Computed values

r2SCAN+SOC run on cubic MgZrPdAg intermetallic in F-43m, No. 216 finished: volume = 18 Å³/atom
GGA-PBEsol run on SrCuGe2 in P21/m finished: density of states within about 0.4 eV of the Fermi level = 0.348 states/eV per atom
HSE run on monoclinic SrBiAs (strontium bismuth arsenide) in C2/c, No. 15 (remark: doubtful) finished: density of states within about 0.4 eV of the Fermi level = 0.264 states/eV per atom
DFT-LDA run on monoclinic Y₆SbTe₃S₂ in C2/m, No. 12, neutral vacant Te site (site 1 of 2), 36-atom cell, chemical potentials of the pure elements (remark: doubtful: it includes the strain energy of another functional's geometry) finished: formation energy = 4.1 eV
HSE run on orthorhombic Sr₅Pd₂Ag intermetallic in Fmmm, No. 69, neutral Sr self-interstitial, 32-atom cell, chemical potentials of the pure elements (remark: doubtful: it includes the strain energy of another functional's geometry) finished: formation energy = 2.8 eV
SevenNet-l3i5 (machine-learned potential) run on tetragonal TiCu₂Ge (titanium copper germanide) in P4/mmm, No. 123, neutral Cu-on-Ti antisite defect, 32-atom cell, chemical potentials of the pure elements finished: formation energy = 1.0 eV
HSE run on cubic LiAc₂FeO₆ (lithium actinium iron oxide) in Fm-3m, No. 225, neutral Li-on-Fe antisite defect, supercell size: 40 atoms (remark: not the ground state; doubtful) finished: calculated widest gap near the Fermi level = 0.928 eV
r2SCAN+SOC run on tetragonal In₄NPAs₂ in P-42m, No. 111, S replacing As, on 1 of 8 sublattice sites finished: density of states within about 0.4 eV of the Fermi level = 0.091 states/eV per atom
r2SCAN+D3(BJ) run on monoclinic In₂Ga₄Te₃Se₃ in Cm, No. 8, two-dimensional crystal, number of layers: 2 finished: cleavage energy = 0.3 J/m2
BLYP run on tetragonal Ti₅Pd intermetallic in P4/mmm, No. 123, (110) surface, thickness t = 8.2 Å finished: density of states within about 0.2 eV of the Fermi level = 1.267 states/eV per atom
RS-DDH run on monoclinic Ba₂SrPbSe₄ (barium strontium lead selenide) in P2/m, No. 10, neutral vacant Se site (next to 3 Ba, 2 Pb and 1 Sr), supercell size: 32 atoms finished: calculated gap between filled and empty levels = 1.553 eV
HSE run on Zr2TiGeO8 in Cmm2 finished: calculated widest gap near the Fermi level = 3.776 eV, calculated gap between filled and empty levels = 3.776 eV
MS1 run on rhombohedral CaZrO₃ (calcium zirconium oxide) in R3c, No. 161 (remark: doubtful: it includes the strain energy of another functional's geometry) finished: formation energy = -3.5 eV/atom; vs experiment: CaZrO3 (Pnma): formation enthalpy -1767 kJ/mol (298 K, Kubaschewski's thermochemical tables)
PBEsol+DMFT run on cubic MnIrCoAl intermetallic in F-43m, No. 216, neutral vacant Al site, supercell size: 32 atoms finished: largest lasting moment of a d shell in the paramagnet = 3.518 μB, largest instantaneous moment of a d shell = 3.697 μB
r²SCAN run on Hf2Nb2CN2 in Imm2, (010) surface, 8.9 Å film finished: mean distance to the nearest neighbour = 2.160 Å, distance between the film's outermost nuclei = 7.094 Å, shortest distance between two atoms = 2.078 Å
SevenNet-l3i5 (machine-learned potential) run on FeB-type ZrSi, (110) surface, thickness t = 9.9 Å finished: surface energy = 1.8 J/m2